Calculated properties

| formula | symmetry | system | functional | remark | result | experiment |
|---|---|---|---|---|---|---|
| rhombohedral GePb₉ | R3m, No. 160 | - | MACE-MPA-0 (machine-learned potential) | - | formation energy from the elements 0.30 eV/atom | - |
| orthorhombic CsCu₂Cl₃ | Cmcm, No. 63 | +1.6% biaxial strain in the (001) plane | DFT (r2SCAN) | - | computed VBM–CBM gap 2.32 eV | CsCu2Cl3 (Cmcm): optical gap 4.33 eV (film, 90 K, optical absorption) |
| rhombohedral ordered Ge₁.₅Si₁.₅N₄ | R3, No. 146 | +2.25% biaxial strain in the (0001) plane, other dimensions held | PBE0@PBE | - | computed VBM–CBM gap 4.35 eV | - |
| LuNbN2Br2 | - | sheet | hybrid DFT (HSE06) | - | computed minimum vertical band gap 1.664 eV | - |
| Bi₂SbAsSe₃Te₃ | - | sheet, +2% biaxial strain in its plane | DFT-PBEsol | doubtful | E_vac − E_CBM 5.05 eV | - |
| monoclinic ordered Zr₀.₂₅Ti₀.₇₅MoSi₂ | C2, No. 5 | - | MACE-MPA-0 (machine-learned potential) | doubtful: it relaxed to a cell whose proportions differ from the given one's by over 8% | formation energy from the elements -0.38 eV/atom | - |
| monoclinic RuCo₃Ge₂Si₂ | Cm, No. 8 | -2% biaxial strain in the (001) plane | DFT-PBE | - | density of states within about 0.2 eV of the Fermi energy 0.598 states/eV per atom; E(ε) − E(0) 9.085 meV per atom; mean in-plane stress σ∥ (positive = tensile) -5.722 GPa | - |
| rhombohedral ScBi₂MnO₆ | R3, No. 146 | - | SevenNet-l3i5 (machine-learned potential) | - | lowest optical phonon frequency at Γ (imaginary shown as negative) -245.5 cm⁻¹ | - |
| tetragonal NiCuAl₂ | P4/mmm, No. 123 | +3.6% biaxial strain in the (001) plane, other dimensions held | MACE-MPA-0 (machine-learned potential) | without LO-TO splitting | ω_max(Γ) 286 cm⁻¹ | - |
| In8As5Sb3 | Pm | +3% biaxial strain in the (100) plane, other dimensions held | DFT (LDA) | doubtful: the gap is so narrow that the bands may be crossed or inverted | computed minimum vertical band gap 0.024 eV | - |
| cristobalite-type BPO₄ | - | +1.6% biaxial strain in the (001) plane, other dimensions held | DFT-PBEsol | - | lowest optical phonon frequency at Γ (imaginary shown as negative) 211.4 cm⁻¹; average high-frequency dielectric constant 2.594; directionally averaged long-wavelength refractive index 1.611; birefringence Δn (ne − no) 0.003 | unstrained BPO4 (I-4): size of the birefringence 0.0056 (at 589 nm); unstrained BPO4 (high-cristobalite type, I-4): refractive index 1.597 (at 589 nm, mean index); unstrained BPO4 (tetragonal I-4): electronic permittivity 2.7 (single crystal, in the basal plane, 300 K, FTIR reflectivity) |
| tetragonal LiTaO₃ | P4/mbm, No. 127 | - | DFT-PBEsol | - | crystallographic density Dx 6.924 g/cc; average nearest-neighbor distance 2.051 Å; length of lattice vector a 5.373 Å; unit cell dimension c 3.919 Å; shortest interatomic distance involving Ta 1.959 Å | LiTaO3 (3m, R3c): density 7.45 g/cm³ (single crystal) |
| perovskite KMgF₃ | - | +3% biaxial strain in the (001) plane | WC | - | computed VBM–CBM gap 6.87 eV | - |
| CdI₂ | - | sheet | DFT-PBEsol | - | length of lattice vector a 4.221 Å; average nearest-neighbor distance 2.974 Å; thickness t measured between outermost atomic centres 3.410 Å; minimum first-shell coordination distance d_min of Cd 2.974 Å; longest Cd–X distance (X = first-shell neighbor) 2.974 Å | - |
| rutile VO₂ | - | - | DFT (r2SCAN) | - | density of states within about 0.2 eV of the Fermi energy 0.433 states/eV per atom; spin polarization around the Fermi energy 100 %; maximum local spin moment 1.109 μ_B | - |
| monoclinic MgSc₂GeO₆ | P2₁/c, No. 14 | at 5 GPa | rigid-ion Morse (force field) | - | atomic volume 10.1 Å³/atom | - |
| orthorhombic CoNiSi | Pnma, No. 62 | - | DFT-PBE | - | length of lattice vector a 5.001 Å; b-axis length 3.675 Å; unit cell dimension c 7.052 Å | a = 4.964 Å (powder, Guinier X-ray diffraction, on the paper's own axes) |
| orthorhombic ordered Ge₀.₁₂₅Si₀.₈₇₅ | Amm2, No. 38 | -0.5% uniaxial strain along [001] | hybrid DFT (HSE06) | - | computed VBM–CBM gap 1.11 eV | - |
| orthorhombic ScTaO₄ | Cmmm, No. 65 | - | SevenNet-0 (machine-learned potential) | without LO-TO splitting | ω_max(Γ) 764 cm⁻¹ | - |
| monoclinic ordered CdS₀.₂₅Se₀.₅Te₀.₂₅ | Pm, No. 6 | - | Stillinger-Weber (force field) | - | lowest optical phonon frequency at Γ (imaginary shown as negative) 66.52 cm⁻¹ | - |
| monoclinic ordered LiTa₀.₅Nb₀.₅O₃ | C2, No. 5 | - | HSE06@PBE | - | computed VBM–CBM gap 5.69 eV | - |
| tetragonal ordered Ba₀.₅Sr₀.₅HfO₃ | P4/mmm, No. 123 | +2% uniaxial strain along [010] | PBE+D3(BJ)-ATM | - | electron effective mass 0.48 m_e | - |
| YFe3 | R-3m | - | DFT-PBE | - | magnetic moment 1.38 Bohr magnetons per atom | saturation moment per atom 1.31 μB |
| BiTaTe4 | Pmn21 | -1.6% biaxial strain in the (001) plane | CHGNet 0.3.0+D3(BJ) (machine-learned potential) | - | E(ε) − E(0) 0.824 meV per atom; mean in-plane stress σ∥ (positive = tensile) -0.306 GPa | - |
| trigonal TiMoN₂ | P3m1, No. 156 | - | PET-OMat-S (machine-learned potential) | - | Hill shear modulus 178.4 GPa; modulus of elasticity (Hill average) 448.1 GPa; highest phonon frequency at q = 0 for the cell used in the calculation 600.9 cm⁻¹; total energy with respect to the P63/mmc-ordered phase 2.432 meV per atom; ν (Hill average) 0.255; longitudinal wave velocity of the polycrystalline aggregate 8.706 km s⁻¹ | - |
| ZrTi3O8 | C222 | +1.5% uniaxial strain along [001] | PET-OMat-S (machine-learned potential) | - | E(ε) − E(0) 1.234 meV per atom; uniaxial stress σ (positive in tension) 2.162 GPa | - |
| hexagonal TiWGe | P6̄2m, No. 189 | +0.5% biaxial strain in the (11-20) plane | DFT-PBEsol | - | density of states within about 0.2 eV of the Fermi energy 0.888 states/eV per atom; E(ε) − E(0) 0.487 meV per atom; mean in-plane stress σ∥ (positive = tensile) 1.191 GPa | - |
| rhombohedral Mg₄Cd₃O₇ | R3̄m, No. 166 | - | SevenNet-l3i5 (machine-learned potential) | - | formation energy from the elements -1.93 eV/atom | - |
| 2H-YCuO2 | P63/mmc | - | DFT-PBEsol | - | computed minimum vertical band gap 2.611 eV | - |
| WCrO4 | P-421m | - | DFT (r2SCAN) | - | computed minimum vertical band gap 0.478 eV | - |
| trigonal ordered In₀.₅Sc₀.₅B₂N₃ | P3m1, No. 156 | - | MACE-MPA-0 (machine-learned potential) | - | elastic constant C11 420.9 GPa; elastic constant C12 116.4 GPa; elastic constant C13 175.9 GPa; elastic constant C33 420.6 GPa; elastic constant C44 -87.26 GPa | - |
| monoclinic ordered WVGe₁.₅Si₂.₅ | Pm, No. 6 | - | PET-MAD-S 1.6 (machine-learned potential) | - | atomic volume 13.6 Å³/atom | - |